Calculations on FeBi$_{2}$HfO$_{6}$ (space group P2$_{1}$/c, #14) with GGA-PBEsol yield a magnetization M of 0.40 μB/atom. Calculations on a (001) slab of LaCrF$_{6}$ (space group Fm-3m, #225) (8.4 Å slab) with PBEsol+U yield a magnetization M of 0.38 μB/atom. Calculations on a sheet of MnCoSe2 (space group P-4m2) (3 layers) with rVV10 (remark: doubtful) yield a magnetization M of 0.34 μB/atom. With LDA, we obtain for Ir$_{2}$Co (space group C2/m, #12) a magnetization M of 0.49 μB/atom. Calculations on a (100) slab of Ir$_{3}$Co (space group Imm2, #44) (8.1 Å slab) with r²SCAN yield a magnetization M of 0.83 μB/atom. Calculations on orthorhombic CuGeO3 (space group Pmma) with rVV10+SOC (remark: not the ground state) yield a magnetization M of 0.20 μB/atom. With r²SCAN, we obtain for Ag2Mn2TiSe6 (space group P-31m) a magnetization M of 0.73 μB/atom. Calculations on Pd$_{4}$NiPt$_{4}$ (space group I4/mmm, #139) with LDA yield a magnetization M of 0.20 μB/atom. Calculations on a (010) slab of MnFe$_{4}$Ni (space group Amm2, #38) (5.7 Å slab) with r²SCAN yield a magnetization M of 2.78 μB/atom. With r²SCAN, we obtain for CoTeMoO6 (space group P21212) (remark: not the ground state) a magnetization M of 0.33 μB/atom. Calculations on Mn5Ge3 (space group Im-3m) with r²SCAN yield a magnetization M of 2.21 μB/atom. When MnGe0.6 (alloy, P63/mcm) is measured, the saturation moment per atom is 1.762 μB (2 K, magnetization isotherm). Calculations on a (0001) slab of FeRh$_{4}$Si$_{2}$ (space group R-3m, #166) (13.3 Å slab) with HSE yield a magnetization M of 0.71 μB/atom. With r2SCAN+rVV10, we obtain for the (110) surface of Fr2NaFeCl6 (space group Fm-3m) (14.6 Å film) a magnetization M of 0.50 μB/atom. With SOGGA, we obtain for NpAsS (space group P4/nmm, #129) a magnetization M of 1.20 μB/atom. With HSE12, we obtain for the (0001) surface of MgMn2F6 (space group R-3) (20.3 Å film) a magnetization M of 1.11 μB/atom. With AM05, we obtain for a (010) slab of Ti$_{2}$Cu$_{3}$Al (space group Cmmm, #65) (19.0 Å slab) a magnetization M of 0.17 μB/atom. With r²SCAN, we obtain for a (111) slab of Rb$_{2}$ReBr$_{6}$ (space group Fm-3m, #225) (12.1 Å slab) (remark: not the ground state) a magnetization M of 0.33 μB/atom. Calculations on VCr$_{3}$Ru$_{4}$ (space group Im-3m, #229) with LDA yield a magnetization M of 0.70 μB/atom. With HSE, we obtain for a (010) slab of Y$_{2}$CrMoCSi$_{2}$ (space group Cm, #8) (5.6 Å slab) (remark: doubtful: the run may have ended in a false, metastable or unconverged electronic or spin state) a magnetization M of 0.35 μB/atom. With HSE, we obtain for a (11-20) film of MnCuGa (about 8 Å thick) a magnetization M of 1.33 μB/atom. With GGA-PBEsol, we obtain for Fe$_{8}$Al$_{2}$Si (space group C2/m, #12) a magnetization M of 0.97 μB/atom. With HSE, we obtain for the (100) facet of lead hafnium ruthenium oxide Pb2HfRuO6 (space group I4/m, No. 87) (film 8.5 angstroms in thickness) a magnetization M of 0.20 μB/atom. Calculations on the (110) surface of CeCu2In (space group Fm-3m) (4.7 Å film) with GGA-PBEsol yield a magnetization M of 0.26 μB/atom. With SOGGA, we obtain for the (100) surface of YMn2PN (space group Cmcm) (7.1 Å film) a magnetization M of 1.02 μB/atom. Calculations on a (001) slab of NbV$_{2}$Ga$_{2}$ (space group C2/m, #12) (4.8 Å slab) with r²SCAN yield a magnetization M of 0.82 μB/atom. Calculations on a (110) slab of Fe$_{4}$CoSi (space group P4/mmm, #123) (7.9 Å slab) with HSE yield a magnetization M of 2.18 μB/atom. Calculations on a (001) slab of K$_{2}$OsBr$_{6}$ (space group C2/m, #12) (5.9 Å slab) with vdW-DF-C09 yield a magnetization M of 0.22 μB/atom. Calculations on a (100) slab of LaFeSi$_{2}$ (space group Cmcm, #63) (10.3 Å slab) with r2SCAN+rVV10 yield a magnetization M of 0.62 μB/atom. With GGA-PBEsol, we obtain for the (001) surface of VOF (space group P41212) (9.1 Å film) a magnetization M of 0.67 μB/atom. With rVV10+SOC, we obtain for a sheet of UNI (space group P4/nmm, #129) (2L) a magnetization M of 0.57 μB/atom. Calculations on a (110) slab of NbRu$_{2}$Fe (space group P4/mmm, #123) (8.8 Å slab) with HSE yield a magnetization M of 1.15 μB/atom. Calculations on the (110) surface of TiMnRuSn (space group F-43m) (6.5 Å film) with GGA-PBEsol yield a magnetization M of 0.59 μB/atom.